First-principles data

Experimentally, CuCo2S4 (Fd-3m) at ambient pressure has a volume of 15.14 Å³/atom (diffraction).
Q: What does CHGNet 0.3.0 (machine-learned potential) give for CuCo2S4 (Fd-3m) (at 10 GPa)?
A: The average volume per atom is 14.1 Å^3/atom.

In experiments on NiAs2 (Pnnm), the volume is 16.29 Å³/atom (diffraction).
Q: What does GGA-PBEsol give for rammelsbergite (nickel diarsenide) (Pnnm)?
A: The average volume per atom is 16.0 Å^3/atom.